crystal, symmetry, system, theory, remark, result, observed
Ca2Ga4Pd3Pt, "C222, #21", "zinc on the gallium site (ZnGa) (site 2 of 3), sublattice concentration 1/12", DFT-HSE06, -, density of states within about 0.4 eV of the Fermi level 0.369 states/eV per atom, -
BiCr4Se8, "R-3m, #166", "neutral chromium vacancy (VCr) (site 1 of 2), 26-atom simulation cell, with respect to the elemental phases", DFT-PBEsol, -, formation energy 0.16 eV, -
ordered ZnS0.1Te0.9, "Cm, #8", -, MACE-MPA-0 (machine-learned potential), -, shear modulus (Hill average) 20.95 GPa; Young's modulus (Hill average) 54.63 GPa; Poisson's ratio (Hill average) 0.304, -
α-CuAlBr4, P-42c, "(101) surface, 10.0 Å film", DFT-HSE06, -, electron affinity 2.75 eV, -
Al2Fe3Si, "P-3m1, #164", -, DFT-PBEsol, -, lattice constant a 3.953 Å; lattice constant c 4.856 Å, -
fergusonite-type CaMoO4, -, "rhenium on the molybdenum site (ReMo), sublattice concentration 1/4", HISS, -, calculated widest gap near the Fermi level 2.957 eV; calculated gap between filled and empty levels 2.846 eV; net spin moment of the cell 1 μB; largest spin moment on one atom 0.448 μB, "undoped CaMoO4 (tetragonal scheelite, I41/a): band gap = 4.5 eV (single crystal, optical absorption)"
B3Nb2, "Cmcm, #63", -, DFT-PBEsol, -, density of states within about 0.4 eV of the Fermi level 0.282 states/eV per atom, -
Ag2Co2Cu, "C2/m, #12", "(001)-oriented surface, 16.6 Å slab", DFT-r2SCAN, -, density of states within about 0.2 eV of the Fermi level 0.509 states/eV per atom; spin polarisation near the Fermi level -52.19 %; largest spin moment on one atom 2.045 μB, -
Cu3Mo2O12W2Y, "C2/m, #12", -, EV93, -, density of states within about 0.4 eV of the Fermi level 0.334 states/eV per atom; spin polarisation near the Fermi level 18.10 %, -
K2NaIrH6, Fm-3m, "(110) surface, 5.7 Å film", HISS, -, calculated smallest direct gap 3.696 eV, -
CHf2Tl MAX phase, -, "silver on the thallium site (AgTl), sublattice concentration 1/8", DFT-r2SCAN, -, lattice constant a 3.322 Å; lattice constant c 14.77 Å; mean distance from the doped site to its 12 nearest neighbours 3.213 Å; change in volume per atom -0.589 %, -
CoSnTi, "P63/mmc, #194", "neutral titanium antisite on the cobalt site (TiCo), 36-atom simulation cell, with respect to the elemental phases", mBEEF, doubtful: it includes the strain energy of another functional's geometry, formation energy 0.37 eV, -
CoRh8, "I4/mmm, #139", "(110)-oriented surface, 11.3 Å slab", r²SCAN+rVV10, not the ground state, work function 5.01 eV, -
AsAuTe, "C2/m, #12", "(100)-oriented surface, 11.8 Å slab", DFT-HSE06, doubtful: it includes the strain energy of another functional's geometry, surface energy 0.25 J/m2, -
Y5Sc3, P4mm, "neutral Sc vacancy (next to 6 Sc and 6 Y), 32-atom cell", HSEsol, -, density of states within about 0.4 eV of the Fermi level 1.417 states/eV per atom, -
BaCa2PtSr, "P2/m, #10", -, DFT-r2SCAN, -, lattice constant a 5.782 Å; lattice constant b 5.789 Å; lattice constant c 6.030 Å, -
AlGa4N2P3, "R3m, #160", -, DFT-PBEsol, -, elastic Debye temperature 452.5 K, -
ordered Ta0.75Nb0.25Rh3, "Im-3m, #229", -, DFT-r2SCAN, -, volume 14.5 Å³/atom, -
HfPdSn, "P63mc, #186", "neutral tin antisite on the hafnium site (SnHf), 36-atom simulation cell, with respect to the elemental phases", DFT-HSE06, doubtful: it includes the strain energy of another functional's geometry, formation energy 2.42 eV, -
Cl4HgIn2Pb, "C2/m, #12", -, DFT-PBEsol, -, electron effective mass 0.35 m_e, -
AuC2Cs, "P4/mmm, #123", "(110)-oriented surface, 16.7 Å slab", DFT-HSE06, -, electron affinity 2.40 eV, -
NiPSc, "Pnma, #62", "(100)-oriented surface, 9.4 Å slab", DFT-r2SCAN, -, surface energy 2.21 J/m2, -
Ag2Pd3Sn, "P2/m, #10", "(001)-oriented surface, 6.9 Å slab", rev-vdW-DF2, doubtful: it includes the strain energy of another functional's geometry, surface energy 1.03 J/m2, -
KAsF4, C2, -, DFT-r2SCAN, -, lattice constant a 7.780 Å; lattice constant b 4.515 Å; lattice constant c 6.089 Å; density 3.131 g/cm³; mean distance to the nearest neighbour 1.986 Å; mean distance from K to its 10 nearest neighbours 2.977 Å, -
MnRh2Zr, "P4/mmm, #123", "neutral rhodium vacancy (VRh), simulation box of 32 atoms", DFT-r2SCAN, not the ground state, density of states within about 0.4 eV of the Fermi level 0.314 states/eV per atom; spin polarisation near the Fermi level -31.49 %; net spin moment of the cell 36.48 μB, -
BLiMgN2, "I-4m2, #119", "(100)-oriented surface, 15.1 Å slab", DFT-HSE06, -, calculated band gap 3.67 eV, -
Ru2Y3Zn, "P4/mmm, #123", "(110)-oriented surface, 9.6 Å slab", DFT-r2SCAN, -, mean distance to the nearest neighbour 2.852 Å; distance between the film's outermost nuclei 7.422 Å; shortest distance between two atoms 2.716 Å, -
ordered In0.25Ga0.75P0.5Sb0.5, "P-4m2, #115", "neutral phosphorus antisite on the indium site (PIn), simulation box of 32 atoms", DFT-r2SCAN, -, mean outward shift of the defect site's first shell of neighbours -0.129 Å; largest shift of a host atom 0.134 Å, -
AlIr2Pt3, "Cmmm, #65", -, optB88-vdW, -, calculated band gap 0.00 eV, -
Sr3Pd4Sb4, Pmmm, "neutral Sr vacancy (12-fold site), 33-atom cell", r²SCAN+SOC, -, density of states within about 0.4 eV of the Fermi level 0.355 states/eV per atom, -
LaNSeSr, "Pca21, #29", -, PET-OMat-S (machine-learned potential), -, elastic Debye temperature 232.8 K, -
ordered W0.25Mo0.75SeTe, "Pmm2, #25", "iron on the molybdenum site (FeMo) (site 3 of 3), sublattice concentration 1/6", rVV10, -, substitution energy 1.49 eV, -